NbV₆Mo₁₂ (P1̄, No. 2) was studied in r²SCAN, where its cell volume per atom equals 15 Å^3/atom. Within r²SCAN, Ba₆Ag₅Sn (Immm, No. 71) is found to have a cell volume per atom of 35 Å^3/atom. Within r²SCAN, Sr₄Ge₅Si₂ (P2/m, No. 10) is found to have a cell volume per atom of 25 Å^3/atom. ScIrGa₅ (P4/mmm, No. 123) was studied in r²SCAN, where its cell volume per atom equals 17 Å^3/atom. Within r²SCAN, Ir2PdZn8 (Cmmm) is found to have a cell volume per atom of 15 Å^3/atom. PdCu₂Ga₂ (C2/m, No. 12) was studied in r²SCAN, where its cell volume per atom equals 13 Å^3/atom. Rb₂GaNpS₅ (Cmc2₁, No. 36) was studied in r²SCAN+rVV10, where its cell volume per atom equals 28 Å^3/atom. Within r²SCAN, Yb2SiO4(CO3) (P-1) is found to have a cell volume per atom of 11 Å^3/atom. Cu2AlSeS2 (Cc) was studied in r²SCAN, where its cell volume per atom equals 19 Å^3/atom. Within r²SCAN, Sc₃HfZr₄N₈ (R3̄m, No. 166) is found to have a cell volume per atom of 12 Å^3/atom. Na₃P (P6₃cm, No. 185) was studied in r²SCAN, where its cell volume per atom equals 23 Å^3/atom. When Na3P (P63/mmc) is measured, the volume is 23.32 Å³/atom (165 K, diffraction). Within r²SCAN, Sr₃Zn₂In₂ (C2/m, No. 12) is found to have a cell volume per atom of 31 Å^3/atom. Within r²SCAN, BaAl3 (P63/mmc) is found to have a cell volume per atom of 27 Å^3/atom. Within r²SCAN, Nb2MnCo9 (P4/mmm) is found to have a cell volume per atom of 12 Å^3/atom. Sr₂MgSe₃ (Pnma, No. 62) was studied in r²SCAN+rVV10, where its cell volume per atom equals 27 Å^3/atom. Within r²SCAN+rVV10, YInS₂ (R3m, No. 160) is found to have a cell volume per atom of 25 Å^3/atom. Within r²SCAN+rVV10, C₉H₁₂N₄O₃ (P1̄, No. 2) is found to have a cell volume per atom of 9 Å^3/atom. Within r²SCAN+rVV10, SrAuScTe₃ (Cmcm, No. 63) is found to have a cell volume per atom of 29 Å^3/atom. C₅H₁₁IN₂OS (P1̄, No. 2) was studied in r²SCAN+rVV10, where its cell volume per atom equals 11 Å^3/atom. Within r²SCAN, Ti₁₂CuGa₃ (P4/mmm, No. 123) is found to have a cell volume per atom of 16 Å^3/atom. Within r²SCAN, LaHf₂Ni₉ (R3̄m, No. 166) is found to have a cell volume per atom of 14 Å^3/atom. Y₃ScZn (Cmcm, No. 63) was studied in r²SCAN, where its cell volume per atom equals 27 Å^3/atom. LaTaSe₃ (C2/m, No. 12) was studied in r²SCAN, where its cell volume per atom equals 24 Å^3/atom. Within r²SCAN, Sc₂MgAg (P4mm, No. 99) is found to have a cell volume per atom of 21 Å^3/atom. Within r²SCAN+rVV10, In₈Te₁₂S₃ (C2/c, No. 15) is found to have a cell volume per atom of 32 Å^3/atom. Within r²SCAN+U+rVV10, RbVBr₃ (P3̄c1, No. 165) is found to have a cell volume per atom of 30 Å^3/atom. In the lab, RbVBr3 (P63/mmc) shows a volume of 29.85 Å³/atom (diffraction). Within r²SCAN, Fe₂RhIr (P4/mmm, No. 123) is found to have a cell volume per atom of 13 Å^3/atom. Sr₂ZrVO₆ (P1̄, No. 2) was studied in r²SCAN+U, where its cell volume per atom equals 13 Å^3/atom. SnNSe (P2₁/c, No. 14) was studied in r²SCAN+rVV10, where its cell volume per atom equals 28 Å^3/atom. CuMn₅(PO₄)₄ (P2₁, No. 4) was studied in r²SCAN+U, where its cell volume per atom equals 12 Å^3/atom. RbBeInCl₄ (P2₁/m, No. 11) was studied in r²SCAN+rVV10, where its cell volume per atom equals 27 Å^3/atom. Within r²SCAN, V₃Fe₂Al₂ (R3̄m, No. 166) is found to have a cell volume per atom of 13 Å^3/atom.